DFT results

Compound, Space group, Theory, Superconducting temperature by isotropic Eliashberg theory [K], experiment
Sc2Ti2NbC2N3, R-3m, isotropic Eliashberg theory in PBEsol, 2.1, -
Nb2N3, P-4m2, isotropic Eliashberg theory in PBEsol, 4.7, -
YRh6Si4, P-6m2, isotropic Eliashberg theory in PBEsol, 0.0, -
Ti2RhB2, Cmmm, isotropic Eliashberg theory in PBEsol, 0.7, -
Ca2TlGa, Fm-3m, isotropic Eliashberg theory in PBEsol, 0.7, -
MgIn3, Pm-3m, isotropic Eliashberg theory in PBEsol, 1.0, -
Ti2NbAs, P42/mmc, isotropic Eliashberg theory in PBEsol, 16.4, -
AgAu, P-6m2, isotropic Eliashberg theory in PBEsol, 0.0, -
YCo2B2C, I4/mmm, isotropic Eliashberg theory in PBEsol, 0.0, -
RaSr3, Pm-3m, isotropic Eliashberg theory in PBEsol, 0.0, -
YMgSn, I4/mmm, isotropic Eliashberg theory in r²SCAN, 0.0, -
Zr6RuBi2, P-62m, isotropic Eliashberg theory in PBEsol, 5.3, -
ordered Zr0.5Ti0.5N, R-3m, isotropic Eliashberg theory in r²SCAN, 13.0, -
PdAg2Au, P4/mmm, isotropic Eliashberg theory in PBEsol, 0.0, -
La2TlH2, I4/mmm, isotropic Eliashberg theory in r²SCAN, 0.4, -
NaLaCu2Sb2, P-6m2, isotropic Eliashberg theory in PBEsol, 0.0, -
ScTc2, Fd-3m, isotropic Eliashberg theory in PBEsol, 12.7, ScTc2 (P63/mmc): superconducting temperature 10.9 K
PdSbTe, P213, isotropic Eliashberg theory in PBEsol, 0.0, PdSbTe (phase not stated): superconducting temperature 1.2 K
Na2PdH5, P4/mmm, isotropic Eliashberg theory in r²SCAN, 0.0, -
NaAu (sodium auride), R-3m, isotropic Eliashberg theory in PBEsol, 0.0, -
ScHfRu2, Fm-3m, isotropic Eliashberg theory in PBEsol, 0.0, -
Th2C2N, C2/m, isotropic Eliashberg theory in PBEsol, 0.7, -
AcPdH3, Pm-3m, isotropic Eliashberg theory in PBEsol, 0.0, -
C15 HfW2, Fd-3m, isotropic Eliashberg theory in PBEsol, 0.0, -